First-principles data

At the PBEsol level, CuNiIr in #107 (at p = 5 GPa) shows a density of states N(E) averaged over approximately E_F ± 0.2 eV of 1.274 states/eV per atom and a Fermi velocity averaged over the Fermi surface of 2.673 10⁵ m/s. At the N12 level, VCoAs in P4/nmm shows a maximum zone-centre vibrational frequency of the computational cell of 320.8 cm-1. At the AM05 level, Ni₃CoMn in #8 shows a density of states N(E) averaged over approximately E_F ± 0.4 eV of 1.523 states/eV per atom, a spin polarisation in the vicinity of the Fermi level of -27.40 % and a largest local spin magnetic moment μ_spin of 2.084 μ_B. At the N12 level, SrGeNb₂O₈ in #12 shows a lowest zone-center optical phonon frequency (negative if imaginary) of 71.74 cm-1. At the r2SCAN+D4 level, Zn₃CdCa₂Te₆ in #156 shows a CBM effective mass of 0.16 m0. According to GFN1-xTB (tight binding), hexagonal-diamond Ge in #194 (-2% uniaxial strain parallel to [1-100]) (remark: without LO-TO splitting) has a highest phonon wavenumber at q = 0 (without LO–TO splitting) of 239 cm-1. In experiments on unstrained Ge (4-layer polytype, P63/mmc), the highest zone-centre phonon is 299 cm⁻¹ (powder, Raman). According to mTASK, KNbO3 in R-3 has a calculated min. direct gap of 5.128 eV. At the r²SCAN level, AlB₃P₂Sb₂ in #35 (at p = 6 GPa) shows a density of states N(E) averaged over approximately E_F ± 0.2 eV of 0.023 states/eV per atom.